DFT results

Q: What does rev-vdW-DF2 give for WTiSe4 [P-6m2]?
A: The mass density is 7.151 g cm⁻³, the average nearest-neighbour interatomic distance is 2.555 Å, the unit-cell edge length a is 3.380 Å, the unit-cell parameter c is 12.86 Å and the average distance from the Ti site to its 6 nearest neighbors is 2.550 Å.

In experiments on GeSe (Pnma), the formation enthalpy is -50.3 kJ/mol (298.15 K, fluorine combustion calorimetry).
Q: What does rev-vdW-DF2 give for rhombohedral GeSe?
A: The formation energy is -0.27 eV/atom.

Task: estimate the GW (G0W0 from PBEsol) result for ordered Ga0.5Al0.5P0.75As0.25 [No. 38] (+2.4% [010] uniaxial strain).
Answer: calculated lowest direct band-gap energy E_dir 2.003 eV

Task: estimate the DFT (LDA) result for BiCsF4 [No. 166].
Answer: V/N 18.5 Å3/atom

Q: What does optB88-vdW give for β-HfNI?
A: The direction-averaged hole mass mh (harmonic mean) is 0.574 m_e.

Q: What does DFT (PBEsol) give for Pt10LaNa [No. 191]?
A: The calculated band gap is 0.00 eV.

Q: What does PET-OMat-S+D3(BJ) (machine-learned potential) give for Nb2ZnCdS7 [No. 5] (+0.75% isotropic strain within the (001) plane)?
A: The V/N is 23.7 Å3/atom.

Task: estimate the HSE06@PBE result for ordered In0.5Ga0.5S0.5Se0.5 [No. 160] (-1.6% isotropic strain within the (0001) plane).
Answer: calculated lowest direct band-gap energy E_dir 1.764 eV

Task: estimate the rSCAN result for TaNb2TiC4 [No. 10].
Answer: density of states within about 0.2 eV of the Fermi energy 0.337 states/eV per atom

Task: estimate the DFT (PBE) result for Li6F5Br [P2/m] (at 4 GPa) (remark: doubtful).
Answer: direction-averaged hole mass mh (harmonic mean) 0.557 m_e

Q: What does SevenNet-l3i5 (machine-learned potential) give for stannite-type SnFeCu2Se4 (+1.5% isotropic strain within the (001) plane)?
A: The V/N is 23.7 Å3/atom.

Task: estimate the PET-MAD-S 1.6 (machine-learned potential) result for WNbTa2O8 [No. 10].
Answer: V/N 11.6 Å3/atom

Task: estimate the DFT (PBEsol) result for ordered Ba0.75Sr0.25Te [No. 221] (-1% [110] uniaxial strain).
Answer: calculated lowest direct band-gap energy E_dir 1.443 eV

Q: What does PET-OMat-S (machine-learned potential) give for Ir2NbZr [No. 38]?
A: The bulk modulus B is 209 GPa.

Measurements on SnCuMg (F-43m) find a volume of 20.09 Å³/atom (diffraction).
Task: estimate the SCAN result for half-Heusler SnCuMg.
Answer: V/N 19.3 Å3/atom

Task: estimate the DFT (PBE) result for ordered Ga0.25In0.75As [No. 160].
Answer: V/N 28.1 Å3/atom

Q: What does DFT (PBEsol) give for Nb3W [No. 123] (+1.6% isotropic strain within the (100) plane)?
A: The density of states within about 0.2 eV of the Fermi energy is 1.055 states/eV per atom, the strain energy is 4.735 meV atom⁻¹ and the avg. in-plane stress (+ = tension) is 2.868 GPa.

Q: What does optB88-vdW give for NbSi [No. 65]?
A: The lowest ω_opt(Γ) (< 0 if imaginary) is -90.18 cm^-1.

Task: estimate the DFT (PBEsol) result for AlYSc2O6 [No. 187].
Answer: electron band mass 0.62 m_e

Task: estimate the DFT (PBE) result for SnTiPb2O6 [No. 25] (+1.5% isotropic strain within the (010) plane).
Answer: direction-averaged hole mass mh (harmonic mean) 0.615 m_e, strain energy 2.582 meV atom⁻¹ and avg. in-plane stress (+ = tension) 2.171 GPa

Task: estimate the DFT (PBE) result for NbTl3Se4 [No. 217] (at the lattice parameters of Tl3VSe4).
Answer: electron band mass 1.20 m_e

Task: estimate the DFT (r2SCAN) result for Li2NiAs2O7 [Imma].
Answer: highest spin moment of any atom 1.680 Bohr magnetons

Task: estimate the DFT (PBE) result for Sc3BTl [Pm-3m].
Answer: calculated band gap 0.00 eV

Q: What does DFT (PBE) give for TaLuO4 [No. 14]?
A: The average distance from the Lu site to its 7 nearest neighbors is 2.347 Å.